DFT results

Compound & Symmetry & System & Functional & Remark & Result & measured \\
\hline
half-Heusler CuMgSb & - & - & DFT-r2SCAN & doubtful & DOS near E$_{F}$ (about ±0.4 eV) 0.094 states/eV per atom & - \\
AsPTe$_{3}$ & Cm, monoclinic & - & PET-MAD-S 1.6+D3(BJ) (machine-learned potential) & - & enthalpy of formation 0.06 eV/atom & - \\
In5N3Sb2 & R-3m & on the lattice of In5N3As2 & PET-OMat-S (machine-learned potential) & without LO-TO splitting & highest phonon wavenumber at q = 0 (without LO–TO splitting) 426 cm-1 & - \\
AgAcPH & P4/nmm, tetragonal & - & DFT-HSE06 & - & calculated VBM–CBM gap 0.48 eV & - \\
cadmium indium gallium telluride (CdInGaTe$_{4}$) & I$\bar{4}$, tetragonal & - & DFT-HSE06 & - & calculated lowest direct bandgap 1.777 eV; hole eff. mass (directional harmonic avg.) 0.267 mₑ & - \\
rubidium gold fluoride (Rb$_{2}$AuF) & R$\bar{3}$m, rhombohedral & - & DFT-HSE06 & - & enthalpy of formation -1.40 eV/atom & - \\
bismite (Bi$_{2}$O$_{3}$) & - & - & DFT-HSE06 & - & calculated lowest direct bandgap 3.592 eV & Bi2O3 (β, tetragonal, P-421c): band gap = 2.58 eV \\
InZr2Ti & P4/mmm & - & DFT-PBEsol & - & incompressibility 103 GPa & - \\
wurtz-stannite ZnCu$_{2}$SiS$_{4}$ & - & - & DFT-r2SCAN & - & average volume per atom 17.9 Å3/atom & volume = 18.26 Å³/atom (296 K, diffraction) \\
CsRbKNaS2 & Pmm2 & - & DFT-r2SCAN & - & highest Γ-point phonon frequency of the simulation cell 216.4 cm-1; CsRbNa$_{2}$S$_{2}$–CsRbK$_{2}$S$_{2}$ mixing energy (P4mm endmembers as reference) 30.99 meV per atom & - \\
sodium actinium lutetium selenide (Na$_{2}$AcLuSe$_{4}$) & P2/m, monoclinic & - & DFT-PBEsol & - & lowest ω$_{opt}$(Γ) (< 0 if imaginary) 47.09 cm-1; mean high-frequency relative permittivity 6.036; zero-frequency electronic refractive index (directional average) 2.457 & - \\
intermetallic NbRuCu$_{4}$ & F$\bar{4}$3m, cubic & - & MACE-MPA-0 (machine-learned potential) & - & polycrystalline longitudinal sound velocity 5.418 km/s; transverse sound velocity v$_{t}$ of the polycrystalline aggregate 2.624 km/s; θ$_{D}$^el 373.5 K & - \\